Calculated properties

MnPt₃ (P6₃/mmc) / PBEsol / volume per atom: 14.5 Å³/atom [experiment: MnPt3 (Pm-3m): volume 14.83 Å³/atom (diffraction)]
Pb₃ZnSTeSe₂ (Amm2) / HSE06 (remark: doubtful: it relaxed to a cell whose proportions differ from the given one's by over 8%) / volume per atom: 30.2 Å³/atom
Zn4Cd6SeSTe8 (P1) / PBEsol / volume per atom: 29.9 Å³/atom
Ti₃Fe (Pm-3n) / PBEsol / volume per atom: 14.3 Å³/atom
Rb2PtAs2 (Cmcm) / PBEsol / volume per atom: 29.9 Å³/atom
InGaSe₃ (Cc) / HSE06 / volume per atom: 27.8 Å³/atom
CuSbTe (Pnma) / PBEsol / volume per atom: 27.7 Å³/atom
GaAl₂Te₃ (C2/m) / MACE-MPA-0+D3(BJ) (machine-learned potential) / volume per atom: 30.6 Å³/atom
Ti3GeC (Cmcm) / SevenNet-l3i5 (machine-learned potential) / volume per atom: 14.0 Å³/atom
SrMgPd₂ (R-3m) / r2SCAN / volume per atom: 23.2 Å³/atom
Ca2Ni3O8 (C2/m) / PET-OMat-S (machine-learned potential) / volume per atom: 11.3 Å³/atom
PbCdZn₂Se₄ (I-4) / HSE06 / volume per atom: 28.1 Å³/atom
Ni3PtAg5 (Imm2) / EAM (force field) / volume per atom: 15.0 Å³/atom
MgZn5STe5 (Pm) / PBEsol / volume per atom: 27.1 Å³/atom
LaYAu₂Ge₂ (Imm2) / PBEsol / volume per atom: 22.0 Å³/atom
RhPt3 (P4/mmm) / PBEsol / volume per atom: 14.7 Å³/atom
Mg₆Sn₂O (P-3m1) / r2SCAN / volume per atom: 19.0 Å³/atom
PtAgCu₂ (R-3m) / r2SCAN / volume per atom: 14.0 Å³/atom
FeCo2Ni5 (Cmmm) / r2SCAN / volume per atom: 10.8 Å³/atom
Sr₆IrRhC₆P₄N₂ (Pm) / N12 / volume per atom: 21.1 Å³/atom
β-H₂CoO₂ / rev-vdW-DF2 / volume per atom: 7.7 Å³/atom
Pb₄MgSe₃S₂ (P1) / PET-MAD-S 1.6 (machine-learned potential) / volume per atom: 27.0 Å³/atom
CsFeI₃ (C2/m) / r2SCAN / volume per atom: 44.1 Å³/atom
Zr₄FeCu₃ (P4/mmm) / r2SCAN (remark: doubtful) / volume per atom: 17.1 Å³/atom